Cd<sub>4</sub>Pd<sub>5</sub>Si [P4/mmm, no. 123] by DFT (r2SCAN) → formation energy -0.5 eV/atom
BiLi<sub>5</sub>Se<sub>4</sub> [Immm, no. 71] by G0W0 with spin-orbit coupling → calculated band-gap energy 2.0 eV
Pt<sub>10</sub>Sr<sub>2</sub>H [Cmmm, no. 65] by r2SCAN+rVV10 → density ρ 15.67 g/cc, signed distance to the hull of all other phases (positive above) 30 meV/atom, E<sub>coh</sub> 5.69 eV/atom, density of states at the Fermi energy 0.63 per eV per atom
PdAuSb2 [P-3m1] by DFT-PBEsol → superconducting coherence length in the clean limit 1096 nm, product λ⟨ω²⟩ of EPC constant and mean square phonon frequency 57 meV², λ<sub>L</sub> (clean limit) 38 nm, logarithmic average phonon frequency ω<sub>log</sub> 8.1 meV
TlCdBaH [P4/nmm, no. 129] by rev-vdW-DF2 → net magnetic moment μ 0.0 μB per atom
Hf<sub>4</sub>CN<sub>2</sub>S<sub>2</sub> [P-3m1, no. 164] by r2SCAN+rVV10, for the best-conducting or the mean polarisation → lowest plasmon energy (best-conducting or mean polarization) 1.97 eV
β-SrCN2 [R-3m] by hybrid DFT (HSE06) → mean atomic volume 17 Å³ per atom [expt.: volume = 17.12 Å³/atom (293 K, diffraction)]
Al<sub>2</sub>O<sub>2</sub>Se [Cmc2<sub>1</sub>, no. 36] by r2SCAN+rVV10 → maximum zone-center phonon frequency without the nonanalytic correction 729 cm⁻¹, position of the strongest Raman peak between 120 and 400 cm⁻¹ 160 cm⁻¹, dS/dΩ of the strongest Raman line within 120–400 cm⁻¹ 343.5 10⁻⁹ per cm and steradian, differential Raman cross-section per unit volume summed over all non-LO lines between 120 and 400 cm⁻¹ 733.7 10⁻⁹ per cm and steradian, area of the dominant Raman band in the 120–400 cm⁻¹ window normalised to the whole-spectrum area 39 %